Simulation summary

crystal & symmetry & system & method & remark & result & experiment \\
\hline
ReMoO6 & P4/mnc & - & DFT (LDA) & doubtful & mean density of states in a window of roughly ±0.4 eV centred on E$_F$ 0.141 states/eV per atom & - \\
trigonal MgZn$_2$Te$_3$ & P3m1, no. 156 & - & DFT-PBE & - & density ρ 4.784 g/cm3; average distance from each atom to its closest neighbor 2.697 Å; length of lattice vector a 4.438 Å; length of lattice vector c 10.94 Å; average Te-site bond length (4 nearest neighbors) 2.725 Å & - \\
rhombohedral ordered In$_{0.6}$Ga$_{0.4}$P$_{0.4}$As$_{0.6}$ & R3m, no. 160 & (0001) biaxial strain, ε = +0.5% & SevenNet-0 (machine-learned potential) & - & volume 26.1 Å3/atom & - \\
tetragonal TeMoO$_6$ & P4/mmm, no. 123 & under an applied pressure of 1.5 GPa & DFT-PBEsol & - & length of lattice vector a 3.787 Å; length of lattice vector c 7.567 Å; density ρ 4.890 g/cm3; average distance from each atom to its closest neighbor 1.887 Å; distance from molybdenum to the closest atom in its first coordination shell 1.875 Å; first-shell Mo bond distance (max.) 1.893 Å & - \\
trigonal LuYO$_3$ & P3m1, no. 156 & at the lattice parameters of LaYO$_3$ & HSE06@PBE & - & computed min. direct gap 5.269 eV & - \\
Na2O & Pn-3m & on the lattice of Ag2O & PBE+D3 & - & lowest zone-centre optic mode frequency (negative when imaginary) -136.2 1/cm & - \\
marcasite-type OsAs$_2$ & - & - & PET-OMAD-S+D3(BJ) (machine-learned potential) & - & B$_0$ 178 GPa & - \\
AlB3N4 & Imm2 & at 4 GPa & PBE+D3(BJ) & - & length of lattice vector a 2.625 Å; cell length b 12.16 Å; length of lattice vector c 4.690 Å; density ρ 2.561 g/cm3; average distance from each atom to its closest neighbor 1.493 Å; distance from aluminum to the closest atom in its first coordination shell 1.656 Å & - \\
CuAu-ordered GaAlN2 & P-4m2 & +4.5% shear strain between [110] and [001] & DFT-PBEsol & - & total energy per atom referenced to zero strain 11.26 meV/atom; τ$_{shear}$ 7.350 GPa & - \\
orthorhombic RuCo$_3$Si$_8$ & Cmmm, no. 65 & under an applied pressure of 2.5 GPa & DFT-PBE & - & length of lattice vector a 7.583 Å; cell length b 11.06 Å; length of lattice vector c 3.781 Å; density ρ 5.262 g/cm3; average distance from each atom to its closest neighbor 2.314 Å; distance from cobalt to the closest atom in its first coordination shell 2.275 Å & - \\
trigonal ordered Cd$_{0.5}$Hg$_{0.25}$Zn$_{0.25}$S & P3m1, no. 156 & uniaxially strained by -1% along [11-20] & HSE06@PBE & - & computed E$_{gap}$ 1.60 eV & - \\
trigonal InScO$_3$ & P3m1, no. 156 & (11-20) biaxial strain, ε = -1.2% & DFT-HSE06 & - & computed E$_{gap}$ 3.67 eV & - \\
rhombohedral CdSiSeTe$_2$ & R3m, no. 160 & - & DFT (LDA) & - & B$_0$ 37 GPa & - \\
monoclinic Co$_3$NiSi$_8$ & C2/m, no. 12 & uniaxially strained by +0.5% along [010] & GFN1-xTB (tight binding) & - & volume 13.9 Å3/atom & - \\
hexagonal InAl$_2$B$_3$N$_6$ & P-6m2, no. 187 & - & DFT-r2SCAN & - & mean density of states in a window of roughly ±0.4 eV centred on E$_F$ 0.053 states/eV per atom & - \\
tetragonal ordered In$_{0.5}$Al$_{0.5}$Sb & P-4m2, no. 115 & - & MACE-MPA-0 (machine-learned potential) & - & lowest zone-centre optic mode frequency (negative when imaginary) 53.88 1/cm & - \\
BiSb$_3$Te$_6$ & - & freestanding sheet, both in-plane lattice constants changed by +2% & PET-OMat-S (machine-learned potential) & - & total energy per atom referenced to zero strain 5.338 meV/atom; average in-plane stress σ$_{2D}$ (+ tensile, − compressive) 1.233 N/m & - \\
Ta2W3 & Fmmm & +2.4% biaxial strain in the (010) plane, other dimensions held & PW91 & - & mean density of states in a window of roughly ±0.2 eV centred on E$_F$ 0.597 states/eV per atom & - \\
rhombohedral Bi$_2$STe$_2$ & R3m, no. 160 & under an applied pressure of 1.5 GPa & SevenNet-l3i5+D3(BJ) (machine-learned potential) & - & volume 29.3 Å3/atom & Bi2STe2 (R-3m) at ambient pressure: volume = 32.29 Å³/atom (diffraction) \\
orthorhombic ordered Si$_{0.5}$Ge$_{0.5}$ & Pmma, no. 51 & - & GFN1-xTB (tight binding) & without LO-TO splitting & highest Γ-point phonon frequency 434 1/cm & Si0.5Ge0.5 (diamond-type random alloy, Fd-3m): highest zone-centre phonon = 490 cm⁻¹ (film, 300 K, Raman scattering) \\
Ni12CdAl3 & P4/mmm & - & DFT-PBEsol & doubtful: it includes the strain energy of another functional's geometry & formation energy -0.29 eV/atom & - \\
hexagonal ordered Hf$_2$Ga$_{0.5}$Al$_{0.5}$C & P-6m2, no. 187 & - & SevenNet-0 (machine-learned potential) & - & elastic stiffness coefficient c$_{44}$ 52.43 GPa & - \\
IrCo3 & Pm-3m & on the lattice of TaCo3 & DFT-r2SCAN & doubtful & lowest zone-centre optic mode frequency (negative when imaginary) 152.9 1/cm & - \\
CuPt-ordered Ga$_{0.5}$Al$_{0.5}$As & - & uniaxially strained by -0.75% along [0001] & DFT-PBEsol & - & computed min. direct gap 0.782 eV & - \\
orthorhombic ZrGe$_3$O$_8$ & C222, no. 21 & (100) biaxial strain, ε = -3% & rigid-ion Morse (force field) & - & volume 10.9 Å3/atom & - \\
cubic BaWO$_3$ & Pm-3m, no. 221 & - & DFT-HSE06 & - & computed E$_{gap}$ 0.00 eV & - \\
cubic CaZrO3 & Pm-3m & at 4.5 GPa & DFT-r2SCAN & - & lowest zone-centre optic mode frequency (negative when imaginary) -180.3 1/cm & - \\
hexagonal InBP$_2$ & P-6m2, no. 187 & - & DFT-HSE06 & - & computed E$_{gap}$ 0.00 eV & - \\
tetragonal WPt & P4/mmm, no. 123 & - & PET-MAD-S 1.6 (machine-learned potential) & - & volume 15.3 Å3/atom & - \\
tetragonal ordered BaHf$_{0.5}$Zr$_{0.5}$O$_3$ & P4/mmm, no. 123 & uniaxially strained by +0.75% along [001] & DFT-PBEsol & - & mean transverse normal strain -0.149 % & - \\
trigonal Hf$_3$S$_5$Se & P3m1, no. 156 & - & PBE+D3(BJ) & - & B$_0$ 39 GPa & - \\
monoclinic Co$_4$NiSi$_{10}$ & C2/m, no. 12 & uniaxially strained by +1.6% along [001] & DFT (LDA) & - & mean density of states in a window of roughly ±0.4 eV centred on E$_F$ 0.292 states/eV per atom & - \\